DFT results

Formula	Symmetry	System	Theory	Remark	Mean atomic volume [Å3/atom]	observed
HfSiO4	I41/amd	+1% uniaxial strain along [001]	AM05	-	11	unstrained HfSiO4 (I41/amd): volume 10.73 Å³/atom (diffraction)
W₃NbSe₅Te₃	P3m1, No. 156	-	rVV10	-	24	-
calcium vanadium chromium boride (CaVCrB₆)	Imm2, No. 44	+1.6% (001) biaxial strain	HSE06	-	9	-
Ce-Ni-Al compound CeNiAl₂	Cmcm, No. 63	-	r2SCAN	doubtful	19	-
MgPb₂SbP	Cmc2₁, No. 36	-	r2SCAN	-	29	-
Bi	Im3̄m, No. 229	-	PET-OMat-S (machine-learned potential)	-	33	Bi (R-3m): volume 34.99 Å³/atom (4 K, diffraction)
WMg₄Te₃O₁₆	C2, No. 5	-2% (001) biaxial strain	PBEsol	-	11	-
MnGeTe₄	C2/m, No. 12	-	rVV10	-	28	-
TaIr2Al3	P4/mmm	-	PET-OMat-S (machine-learned potential)	-	15	-
Zn₄CdS₃Se₂	I4̄m2, No. 119	-	PBEsol	-	21	-
Ta3Pt	Cmmm	at 8 GPa	r2SCAN+rVV10	-	17	-
Ga2O3	Pnma	+2.25% uniaxial strain along [100]	rev-vdW-DF2	-	12	unstrained Ga2O3 (C2/m): volume 10.44 Å³/atom (273 K, diffraction)
LuBiO4	I41/a	-	PBEsol	-	13	-
barium cadmium manganese oxide (BaCdMnO₄)	Fmm2, No. 42	-	PET-OMat-S (machine-learned potential)	-	14	-
Sc2BiSbO6	R3	-	WC	-	13	-
Al₃In₃As₄P₂	Cm, No. 8	0.5 GPa	r2SCAN	-	24	-